Calculated properties

| Formula | Space group | System | Theory | Remark | Result | experiment |
|---|---|---|---|---|---|---|
| monoclinic Sc4AgZn2Al | C2/m | atomic ordering with C2/m symmetry | PET-MAD-S 1.6 (machine-learned potential) | - | formation energy from the elements -0.42 eV per atom | - |
| tetragonal Bi3O4I | P4/mmm | - | AM05 | - | formation energy from the elements -1.15 eV per atom | - |
| trigonal WNb2S4Se2 | P3m1 | - | rev-vdW-DF2 | - | density of states within about 0.2 eV of the Fermi energy 0.676 states/eV per atom | - |
| tetragonal MnV5Cr2 | I4/mmm | - | DFT (PBEsol) | - | mean atomic volume 12.0 Å^3/atom | - |
| cubic Ba2UMnS6 | Fm-3m | uniaxially strained by +1% along [110] | DFT (PBEsol) | - | mean atomic volume 23.9 Å^3/atom | - |
| Hf3Ge2 | P4/mbm | +4.5% shear strain between [001] and [110] | HSE03+SOC | - | calculated band gap 0.00 eV | unstrained Hf3Ge2 (P4/mbm): band gap = 0 eV (metallic, no gap) |
| hexagonal Cu3GeTe2 | P63/mmc | - | vdW-DF3-opt2 | - | mean atomic volume 19.6 Å^3/atom | - |
| tetragonal TiZr2Cu | P4mm | - | PBEsol+SOC | - | calculated band gap 0.00 eV | - |
| RbYIn2Br6 | R3 | +1.6% biaxial strain in the (10-10) plane | HSE06 hybrid DFT | - | calculated smallest direct gap 4.209 eV | - |
| SrMg2La | Fm-3m | - | r2SCAN meta-GGA | - | formation energy from the elements -0.07 eV per atom | - |
| tetragonal Ca2CuAgCoO2S2 | I-4m2 | - | PBEsol+SOC | - | density of states within about 0.2 eV of the Fermi energy 0.474 states/eV per atom; maximum local spin moment 1.616 Bohr magnetons; magnitude of the largest atomic orbital magnetic moment 0.081 Bohr magnetons | - |
| tetragonal MnFe2Ga | P4/mmm | - | HISS | doubtful | mean atomic volume 14.1 Å^3/atom | - |
| orthorhombic VAu2 | Cmcm | ε_biax = -1.5% in the (001) plane, all other strains zero | HSE06 hybrid DFT | - | net magnetization 0.00 μB per atom | - |
| monoclinic SrTiV2O8 | C2/m | - | r2SCAN meta-GGA | - | calculated band gap 2.70 eV | - |
| tetragonal CoPt2Pd5 | I4/mmm | FM ordering | DFT (PBEsol) | - | net magnetization 0.50 μB per atom | - |
| monoclinic Tl2CdTe2 | P21/m | - | r2SCAN meta-GGA | - | ρ_calc 6.985 g/cm^3; ⟨dNN⟩ 2.960 Å; a-axis length 7.205 Å; cell length b 4.573 Å; unit-cell edge length c 11.40 Å; interaxial angle β in the conventional cell 100.7 deg | - |
| In6N5As | P31m | -2.4% uniaxial strain along [11-20] | DFT (PBEsol) | - | mean atomic volume 17.0 Å^3/atom | - |
| orthorhombic Ni7Ge4 | Imm2 | - | r2SCAN meta-GGA | - | mean atomic volume 12.0 Å^3/atom | - |
| wolframite-type FeNbO4 | - | - | HSE06 hybrid DFT | - | net magnetization 0.83 μB per atom | - |
| monoclinic H2CdF4 | C2/m | - | RPA@r2SCAN | doubtful: it includes the strain energy of another functional's geometry | formation energy from the elements -1.87 eV per atom | - |
| orthorhombic LuMnAl | Imma | - | MACE-MPA-0 (machine-learned potential) | - | mean atomic volume 18.2 Å^3/atom | - |
| tetragonal Ca2Ni2O5 | P4/mmm | (110) plane strained biaxially by +3.6% | r2SCAN meta-GGA | - | a-axis length 3.701 Å; unit-cell edge length c 7.643 Å; ρ_calc 4.410 g/cm^3; ⟨dNN⟩ 2.018 Å; d_min(Ni–first shell) 1.876 Å; maximum first-shell bond length around nickel 1.912 Å | - |
| tetragonal Ca3RuFe2O9 | P4/mmm | - | r2SCAN meta-GGA | - | net magnetization 0.69 μB per atom | - |
| hexagonal VSe | P63/mmc | +2.4% [1-100] uniaxial strain, lateral dimensions fixed | HSE06 hybrid DFT | not the ground state; doubtful | calculated band gap 1.23 eV | - |